First-principles data

When GeSn₃ (space group P4̄m2) is calculated with the RPA on the bulk modulus (on r2SCAN's orbitals), the B_0 (RPA) is 51.8 GPa.
When CdO₃Zn₂ (space group Imm2) is calculated with the RPA on the bulk modulus (on r2SCAN's orbitals), the B_0 (RPA) is 133 GPa.
When NiScSi₃ (space group Cmmm) is calculated with the RPA on the bulk modulus (on r2SCAN's orbitals), the B_0 (RPA) is 129 GPa.
We ran the RPA on the bulk modulus (on r2SCAN's orbitals) on Cu₄Nb₅Si₄ (space group I4/m) and found that its B_0 (RPA) is 194 GPa.
We ran the RPA on the bulk modulus (on r2SCAN's orbitals) on BCuSSe (space group Cc) and found that its B_0 (RPA) is 109 GPa.
When AgInTe₃Zn (space group Cm) is calculated with the RPA on the bulk modulus (on r2SCAN's orbitals), the B_0 (RPA) is 46 GPa.
When alpha-B₆O is calculated with the RPA on the bulk modulus (on r2SCAN's orbitals), the B_0 (RPA) is 231 GPa. In experiments on it, the bulk modulus is 230 GPa (polycrystal).
When AlAs₃In₂ (space group Cc) is calculated with the RPA on the bulk modulus (on r2SCAN's orbitals), the B_0 (RPA) is 63.9 GPa.
We ran the RPA on the bulk modulus (on r2SCAN's orbitals) on cubic perovskite Cl₃CsSr and found that its B_0 (RPA) is 24.6 GPa.
When B2 AuMg (space group Pm3̄m) is calculated with the RPA on the bulk modulus (on r2SCAN's orbitals), the B_0 (RPA) is 93.7 GPa.
We ran the RPA on the bulk modulus (on r2SCAN's orbitals) on BW₂ (space group I4/mcm) and found that its B_0 (RPA) is 343 GPa.
We ran the RPA on the bulk modulus (on r2SCAN's orbitals) on AgF₃Li₂ (space group P3̄m1) and found that its B_0 (RPA) is 74 GPa.
When NiScSi (space group Pnma) is calculated with the RPA on the bulk modulus (on r2SCAN's orbitals), the B_0 (RPA) is 135 GPa.
When Al₃TcZr₂ (space group P6₃/mmc) is calculated with the RPA on the bulk modulus (on r2SCAN's orbitals), the B_0 (RPA) is 140.8 GPa.
When CHf₂S MAX phase is calculated with the RPA on the bulk modulus (on r2SCAN's orbitals), the B_0 (RPA) is 188 GPa.
When CdInPS (space group R3m) is calculated with the RPA on the bulk modulus (on r2SCAN's orbitals), the B_0 (RPA) is 67.2 GPa.
We ran the RPA on the bulk modulus (on r2SCAN's orbitals) on zinc-blende BP (space group F-43m) and found that its B_0 (RPA) is 171.2 GPa. Experiment gives it a bulk modulus of 173 GPa.
When AlCuSe₄Sn (space group I4̄) is calculated with the RPA on the bulk modulus (on r2SCAN's orbitals), the B_0 (RPA) is 42.3 GPa.